Within r²SCAN, Li1 N4 Re1 Sr2 (P2$_1$/m) is found to have a shear modulus G of 45 GPa and a modulus of elasticity in tension of 114 GPa.
silicon monoarsenide (SiAs) (P6$_3$/mmc) was studied in r²SCAN, where its shear modulus G equals 21 GPa and its modulus of elasticity in tension equals 50 GPa.
Ca2ScPt7As3 (I-4m2) was studied in r²SCAN+rVV10, where its shear modulus G equals 50 GPa and its modulus of elasticity in tension equals 134 GPa.
Ca1 Ir4 Y1 (F$\bar{4}$3m) was studied in r²SCAN, where its shear modulus G equals 77 GPa and its modulus of elasticity in tension equals 204 GPa.
uranium(V) oxide (U$_2$O$_5$) (C2/c) was studied in r²SCAN, where its shear modulus G equals 59 GPa and its modulus of elasticity in tension equals 154 GPa.
Within r²SCAN+rVV10, full-Heusler LiRhGa$_2$ is found to have a shear modulus G of 43 GPa and a modulus of elasticity in tension of 117 GPa.
Within r²SCAN+rVV10, Ba1 O6 Te1 Zr1 (P$\bar{3}$1c) is found to have a shear modulus G of 39 GPa and a modulus of elasticity in tension of 102 GPa.
Within r²SCAN, Ir1 Nb1 Ta2 (Fm$\bar{3}$m) is found to have a shear modulus G of 114 GPa and a modulus of elasticity in tension of 298 GPa.
Within r²SCAN+rVV10, Zr4SiC2 (Cmcm) is found to have a shear modulus G of 104 GPa and a modulus of elasticity in tension of 259 GPa.
Ca24Ru5VO36 (P-3) was studied in r²SCAN, where its shear modulus G equals 59 GPa and its modulus of elasticity in tension equals 153 GPa.
Ga3 Pd1 Sr1 (Cmcm) was studied in r²SCAN, where its shear modulus G equals 41 GPa and its modulus of elasticity in tension equals 104 GPa.
Within r²SCAN+rVV10, Hf5 O2 (C2/c) is found to have a shear modulus G of 99 GPa and a modulus of elasticity in tension of 248 GPa.
Ge1 Pd4 Sb1 (Pnma) was studied in r²SCAN, where its shear modulus G equals 29 GPa and its modulus of elasticity in tension equals 82 GPa.
F8 K2 Ni3 (R$\bar{3}$m) was studied in r²SCAN+U, where its shear modulus G equals 20 GPa and its modulus of elasticity in tension equals 52 GPa.
Ba2 Hf7 O16 (R$\bar{3}$) was studied in r²SCAN+rVV10, where its shear modulus G equals 92 GPa and its modulus of elasticity in tension equals 240 GPa.
Hf2TiN (Immm) was studied in PBEsol, where its shear modulus G equals 85 GPa and its modulus of elasticity in tension equals 218 GPa.
Cd1 O6 Sr2 Te1 (P2$_1$/c) was studied in r²SCAN+rVV10, where its shear modulus G equals 54 GPa and its modulus of elasticity in tension equals 143 GPa.
Al1 Ga2 Te3 (C2/m) was studied in r²SCAN+rVV10, where its shear modulus G equals 14 GPa and its modulus of elasticity in tension equals 34 GPa.
Bi17 Co1 O36 Y6 (P1) was studied in r²SCAN, where its shear modulus G equals 27 GPa and its modulus of elasticity in tension equals 69 GPa.
Ga3 Hf4 Sb3 Zr6 (P$\bar{6}$2m) was studied in r²SCAN, where its shear modulus G equals 64 GPa and its modulus of elasticity in tension equals 164 GPa.
In experiments on GaAs (F-43m), the shear modulus is 46.6 GPa and the Young's modulus is 118 GPa. SC16 gallium monoarsenide was studied in r²SCAN, where its shear modulus G equals 52 GPa and its modulus of elasticity in tension equals 124 GPa.
Ga7AlO12 (P-1) was studied in r²SCAN+rVV10, where its shear modulus G equals 84 GPa and its modulus of elasticity in tension equals 219 GPa.
Within r²SCAN, Hf3 Mg1 (Pm$\bar{3}$m) is found to have a shear modulus G of 53 GPa and a modulus of elasticity in tension of 133 GPa.
Hf2 Mn1 Si2 (P4/mbm) was studied in r²SCAN, where its shear modulus G equals 101 GPa and its modulus of elasticity in tension equals 245 GPa.